First-principles data

Zn8S7Te (space group P3m1), ε_[11-20] = +1.2%, uniaxial
functional: PW91
calculated band gap: 0.34 eV

cochromite (CoCr2O4), biaxial ε_∥ = -2.4%, (001) plane
functional: DFT (PBEsol)
calculated band gap: 0.00 eV
observed: unstrained CoCr2O4 (Fd-3m): band gap 2.5 eV (single crystal, 10 K, optical conductivity onset from reflectivity)

IrCoGe (space group P63/mmc), under 12 GPa
functional: DFT (r2SCAN)
density of states within about 0.2 eV of the Fermi level: 0.598 states/eV per atom

Mn3TeO6 (space group R3)
functional: DFT (PBEsol)
density: 5.678 g/cm³
mean distance to the nearest neighbour: 2.004 Å
lattice constant a: 5.308 Å
lattice constant c: 13.97 Å
mean distance from the Mn site to its 6 nearest neighbours: 2.171 Å
observed: Mn3TeO6 (Mg3TeO6 type, R-3): density 5.31 g/cm³ (X-ray density)

Co (space group Fm-3m), initial structure: Fmmm
functional: DFT (PBEsol)
density: 9.380 g/cm³
mean distance to the nearest neighbour: 2.453 Å
lattice constant a: 3.469 Å
shortest distance from Co to another atom: 2.453 Å
observed: density 8.8 g/cm³ (fcc, 298 K), a = 3.554 Å (fcc, X-ray diffraction)

TiWPtAl (space group P4mm)
functional: DFT (PBEsol)
remark: doubtful
resistivity times mean free path, ρλ (mean over directions): 10.65 10⁻¹⁶ Ω m²
resistivity times mean free path, ρλ (along c): 24.29 10⁻¹⁶ Ω m²

Si5Ge7 (space group Cm)
functional: DFT (PBEsol)
shortest distance from Si to its first shell of neighbours: 2.377 Å
longest distance from Si to its first shell of neighbours: 2.417 Å

RbScTa2O6 (space group I-42m)
functional: MACE-MPA-0 (machine-learned potential)
lowest optical phonon at the zone centre (negative if imaginary): -193.2 cm⁻¹

In2O3 (space group P3121), biaxial ε_∥ = +0.5%, (11-20) plane
functional: DFT (PBEsol)
remark: doubtful: the gap is so narrow that the bands may be inverted
hole mass (harmonic mean over directions): 1.981 m_e

RuPtIr4Si6 (space group I-42m), on the lattice of RuPtNi4Si6
functional: DFT (PBEsol)
density of states within about 0.4 eV of the Fermi level: 0.480 states/eV per atom

YAsTeSe (space group R3m)
functional: r²SCAN+rVV10
calculated band gap: 0.00 eV

α-Ta, under 6 GPa
functional: DFT (r2SCAN)
volume: 17.7 Å³ per atom
observed: Ta (Im-3m) at ambient pressure: volume 18.01 Å³/atom (diffraction)

CaBi2SnO6 (space group R-3)
functional: DFT (PBE)
energy of formation: -1.71 eV per atom

Ba2ZrTaO6 (space group P4/mmm), +2% uniaxial strain along [100], other dimensions held
functional: RPBE
density of states within about 0.2 eV of the Fermi level: 0.205 states/eV per atom

Y3In3AlGaN8 (space group Cm), ε_[001] = -1.2%, uniaxial
functional: PET-OMAD-S (machine-learned potential)
volume: 12.2 Å³ per atom

Mn5Pd10In4Sb (space group R-3m)
functional: DFT (PBE)
volume: 16.6 Å³ per atom